DFT (PBE) run on Sc₄In₃N₇ [R3̄m], R3̄m configuration, 14% heteroatomic pairs finished: energy relative to the ordered R3m structure = -8.301 meV/atom
DFT-LDA run on Ga6AlN7 [C2/m], +1% biaxial strain in the (100) plane (remark: doubtful) finished: harmonic mean of the directional hole effective masses = 0.838 m₀
HSE03 run on TiO₂ [P6₄22] finished: calculated direct band gap = 4.913 eV [measured: TiO2 (anatase, I41/amd): smallest direct gap 3.5 eV]
DFT (PBE) run on RhPt₂Pd₂Au₃ [P2/m], -3% (001) biaxial strain finished: volume = 15.7 A^3/atom
HSE06@PBE run on ordered Ga₀.₇₅Al₀.₂₅P [Cm] finished: calculated band gap = 2.21 eV
PET-OMat-S+D3(BJ) (machine-learned potential) run on BaPbHf2O6 [P4/mmm], +4.5% shear strain between [110] and [001] finished: elastic strain energy = 7.275 meV/atom, shear stress = 3.596 GPa
DFT (PBEsol) run on ordered TiSi₀.₅Ge₀.₅ [Pmmm], uniaxially strained by -3% along [001] finished: DOS within ~0.2 eV of EF = 0.573 states/eV per atom, elastic strain energy = 2.619 meV/atom, uniaxial stress σ (positive in tension) = -1.736 GPa
r2SCAN meta-GGA run on CuAlTi2O6 [R3], -3% uniaxial strain along [1-100] finished: elastic strain energy = 7.122 meV/atom, uniaxial stress σ (positive in tension) = -7.799 GPa
DFT (PBE) run on ScAlN2 [C2/m], +0.8% biaxial strain in the (010) plane finished: effective mass of electrons = 0.36 m₀
DFT (PBE) run on TiSnO4 [Pnc2], -0.8% uniaxial strain along [010] finished: static relative permittivity = 22.5
DFT (PBEsol) run on Hg₆SeS₂Te₃ [P31m], -0.75% (101̄0) biaxial strain finished: calculated band gap = 0.00 eV
DFT (PBEsol) run on rock-salt TiN [Fm-3m], +1.6% uniaxial strain along [111] finished: volume = 9.4 A^3/atom [measured: unstrained TiN (Fm-3m): volume 9.51 Å³/atom (diffraction)]
PET-OMAD-S (machine-learned potential) run on PtCoNi₂Si₄ [Pm] finished: volume = 12.5 A^3/atom
DFT-LDA run on Hf3CN2 [P-3m1], +2% uniaxial strain along [0001] finished: unit-cell parameter a = 3.173 angstrom, c-axis lattice parameter = 7.942 angstrom, density ρ = 13.80 g/cm^3, avg. NN distance rNN = 2.244 angstrom, smallest first-neighbour distance of nitrogen = 2.238 angstrom, longest N–X distance (X = first-shell neighbor) = 2.292 angstrom
DFT (PBEsol) run on TiTaC [Imma], +0.75% (001) biaxial strain (remark: doubtful: the average over energy may be far from the value at the Fermi level itself, and can even change the other way) finished: DOS within ~0.4 eV of EF = 0.623 states/eV per atom
r2SCAN meta-GGA run on α-Fe finished: elastic stiffness constant C12 = 159.4 GPa, elastic stiffness constant C44 = 98.17 GPa, largest local magnetic moment (spin contribution) = 2.710 Bohr magnetons, VRH Poisson's ratio = 0.341, longitudinal sound velocity vl (polycrystalline) = 5.832 km/s, polycrystalline shear wave velocity = 2.863 km/s [measured: C12 146.5 GPa (bcc), C44 116 GPa (α (ferrite), single crystal), ordered moment 2.175 μB (α, for Fe, 300 K, spin moment), Poisson's ratio 0.29 (α, 298 K), longitudinal speed of sound 5.9 km/s (298 K), transverse speed of sound 3.23 km/s (293 K, isotropic solid)]
vdW-DF-C09 run on ordered VTa₀.₅Nb₀.₅O₄ [Pm], without spin polarization (remark: doubtful: it includes the strain energy of another functional's geometry) finished: energy difference E − EFM (reference initialized as FM) = 294.6 meV per V atom
DFT-LDA run on ordered AlAs₀.₅Sb₀.₅ [R3m] finished: ΔEf = -0.31 eV per atom
MS2 run on NaDyS₂ [R3̄m] finished: magnetic moment = 1.25 μB/atom
DFT (PBE) run on ReSTe [F-43m], -0.75% biaxial strain in the (001) plane finished: density ρ = 8.785 g/cm^3, avg. NN distance rNN = 2.504 angstrom, smallest first-neighbour distance of tellurium = 2.819 angstrom, longest Te–X distance (X = first-shell neighbor) = 2.831 angstrom, strain component in the direction normal to (001) = 0.585 %
DFT (PBE) run on Ba2CaMoO6 [Fm-3m] finished: bulk modulus B0 = 111 GPa
PET-OMat-S (machine-learned potential) run on ZrTi3NbN5 [I4mm] finished: bulk modulus B0 = 267 GPa
DFT-LDA run on MoSn₂Te₆ [R3̄] finished: calculated band gap = 0.00 eV
PBE+D3(BJ) run on WMoSe2Te2 [P-6m2], -0.75% biaxial strain in the (0001) plane (remark: doubtful) finished: harmonic mean of the directional hole effective masses = 0.596 m₀
DFT (PBEsol) run on ordered W₀.₅Mo₀.₅STe, ultrathin sheet, in-plane εxx = εyy = +3% finished: ionization potential (IP) = 5.22 eV
r2SCAN meta-GGA run on ZrSiO₄ [I4₁/amd], +1% (100) biaxial strain finished: calculated band gap = 5.14 eV [measured: unstrained ZrSiO4 (I41/amd): band gap 7.1 eV (estimate from synchrotron-excited luminescence spectra)]
vdW-DF-cx run on La₂RuVO₆ [P4/mmm] finished: calculated band gap = 0.00 eV
DFT (PBE) run on zinc-blende BP [F4̄3m], uniaxially strained by -1.5% along [111] finished: elastic strain energy = 3.390 meV/atom, uniaxial stress σ (positive in tension) = -6.220 GPa
DFT-LDA run on CsCl [Pm3̄m], -4.5% (110) biaxial strain (remark: without LO-TO splitting) finished: highest-frequency Γ mode without LO–TO splitting = 161 1/cm [measured: CsCl (Pm-3m): highest zone-centre phonon 101 cm⁻¹ (film, far-infrared transmission)]
GFN1-xTB (tight binding) run on C [R3̄m] finished: volume = 8.7 A^3/atom [measured: C (Fd-3m): volume 5.67 Å³/atom (323 K, diffraction)]
PBE+D3(BJ) run on Bi₂Se₂Te, ultrathin sheet finished: ionization potential (IP) = 5.88 eV
rigid-ion Morse (force field) run on Ti₂GeO₆ [C2] (remark: doubtful) finished: bulk modulus B0 = 97 GPa